Computed values

LDA gives HfVAl6 (space group #123) a calculated band gap of 0.00 eV.
MACE-MPA-0 (machine-learned potential) gives Hf3ScTi4Sb4 (space group #107) a mean atomic volume of 20.1 Å3/atom.
PBEsol predicts that Ga5Si (space group #189) (remark: doubtful) has an out-of-plane (c-axis) ρλ product of 5.186 10⁻¹⁶ Ω m².
sX-LDA predicts that BaSr3Mg2As4 (space group Cm) has a calculated band gap of 1.27 eV.
PBEsol predicts that lithium rhenate(VII) (space group #82) has a lowest zone-centre optic mode frequency (negative when imaginary) of 35.57 1/cm, an average high-frequency dielectric constant of 1.971, a static refractive index n(0) averaged over directions of 1.404 and an optical birefringence (extraordinary minus ordinary) of 0.000.
r2SCAN predicts that Pd2In3 (space group #164) ((0001)-plane biaxial strain: -1.6%) (remark: doubtful: the k-mesh, or the interpolation on it, may be too coarse) has an E_strain of 5.504 meV per atom and a mean in-plane stress (negative in compression) of -3.018 GPa.
r2SCAN gives Cu2SiTe3 (space group #44) a formation enthalpy of -0.11 eV atom⁻¹.
HSE12s gives HfZrCo2Zn (space group Imm2) (+2.25% uniaxial strain along [010]) a mean atomic volume of 15.5 Å3/atom.
PBEsol predicts that Cd2Sn3O8 (space group #12) (at 6 gigapascals) has a static εr of 10.3.
SCAN gives ordered In0.6Ga0.2Al0.2Sb (space group #160) ([0001]–[1-100] shear strain: +4.5%) a calculated band gap of 0.00 eV.
HSE06 predicts that Ba2YO4 (space group #139) (in the Ba2InO4 lattice) has a calculated band gap of 0.00 eV.
Experimentally, unstrained Si (Fd-3m) has a smallest direct gap of 3.43 eV (0 K, at zone centre). SCC-DFTB (tight binding) predicts that elemental silicon (space group #12) (uniaxial strain ε = +2% along [100]) has a calculated smallest direct gap of 1.014 eV.
Experiment gives GaN (P63mc) a formation enthalpy of -100 kJ/mol. HSE06 predicts that gallium(III) nitride (space group #136) has a formation enthalpy of -0.51 eV atom⁻¹.
r2SCAN predicts that BSi2As (space group #122) ((001)-plane biaxial strain: -0.75%) has a lowest zone-centre optic mode frequency (negative when imaginary) of 158.7 1/cm.
r2SCAN predicts that ScInGaN3 (space group #156) (uniaxial strain ε = +0.75% along [0001]) has a calculated band gap of 2.02 eV.
PBEsol gives Ti2NbMo3 (space group #6) a mean atomic volume of 15.8 Å3/atom.
PBEsol gives ordered RbAgSe0.5Te0.5 (space group #187) an elastic tensor component C44 of 12.40 GPa, a polycrystalline Poisson's ratio ν (Hill average) of 0.270, a longitudinal acoustic velocity (polycrystalline average) of 3.082 km s⁻¹, a vt (polycrystal) of 1.731 km s⁻¹ and an elastic-constant Debye temperature TD of 182.3 K.
PBEsol predicts that MnCo4 (space group #87) (remark: doubtful) has a longitudinal acoustic velocity (polycrystalline average) of 6.438 km s⁻¹, a vt (polycrystal) of 3.862 km s⁻¹ and an elastic-constant Debye temperature TD of 585.0 K.
PBEsol gives Rb4HCl2Br (space group #10) (uniaxial strain ε = -1% along [100]) a lowest zone-centre optic mode frequency (negative when imaginary) of 35.87 1/cm.
HSE06 predicts that MgNi3S4 (space group #215) (in the MnNi3S4 lattice) has a lowest zone-centre optic mode frequency (negative when imaginary) of 80.07 1/cm.
PBEsol gives Hf5Cd (space group #123) (+2% uniaxial deformation along [100], cell otherwise fixed) a calculated band gap of 0.00 eV.
In the lab, unstrained CuAlSe2 (I-42d) shows a band gap of 2.5 eV (optical absorption and thermoreflectance). optB86b-vdW predicts that chalcopyrite copper aluminium diselenide (space group #122) ((100)-plane biaxial strain: -1%) has a calculated band gap of 1.06 eV.
AM05 gives YPt2Ga3 (space group #191) a formation enthalpy of -0.83 eV atom⁻¹.
HSE06 predicts that V2Mn3 (space group Fmmm) has a mean atomic volume of 11.3 Å3/atom.
PBEsol gives BaRhO2 (space group Cmcm) an electronic density of states near the Fermi level (within about 0.2 eV) of 0.457 states/eV per atom.
BEEF-vdW gives Nb2WTiSi4 (space group #25) an electronic density of states near the Fermi level (within about 0.2 eV) of 0.514 states/eV per atom.
HSE06 gives BaMgGa2Al (space group #119) a lowest zone-centre optic mode frequency (negative when imaginary) of 96.75 1/cm.
HSE03 gives ordered Ga0.25In0.75N (space group #31) a calculated band gap of 0.98 eV.
Measurements on Pd2Si (P-62m) find a Debye temperature of 337 K (calorimetric, low-temperature specific heat). vdW-DF2 gives dipalladium silicide (space group #139) a vt (polycrystal) of 1.736 km s⁻¹ and an elastic-constant Debye temperature TD of 232.8 K.
MS-PBEl predicts that RhCu (space group #221) has a net magnetization of 0.52 μB/atom.
r2SCAN predicts that LaPtSbO6 (space group #149) ((0001)-plane biaxial strain: -1.6%) has a calculated smallest direct gap of 3.032 eV.
LDA predicts that Cs2HgPbSe4 (space group #82) has a calculated band gap of 0.33 eV.